Calculated properties

At the HSE06@PBE level, magnesium phosphide (Pn-3m, no. 224) shows a theoretical smallest direct gap of 1.916 eV. Experimentally, Mg3P2 (Ia-3) has a band gap of 1.6 eV (approximate value).
At the HSE06@PBE level, a 2D sheet of Ga1 In1 S2 (R3m, no. 160) (4 monolayers) shows a theoretical smallest direct gap of 1.691 eV.
At the HSE06@PBE level, the (10-10) facet of w-boron nitride (P6_3mc, no. 186) (19.9 Å thick) shows a theoretical smallest direct gap of 6.229 eV. Experimentally, BN (hexagonal (layered), P63/mmc) has a smallest direct gap of 6.42 eV (film, 300 K, photocurrent excitation spectroscopy).
At the DFT (LDA) level, a sheet of rhombohedral BiI3 (R-3) (4 layers) shows a theoretical smallest direct gap of 2.283 eV. Experiment gives bulk BiI3 (R-3) a smallest direct gap of 1.96 eV (single crystal, spectroscopic ellipsometry).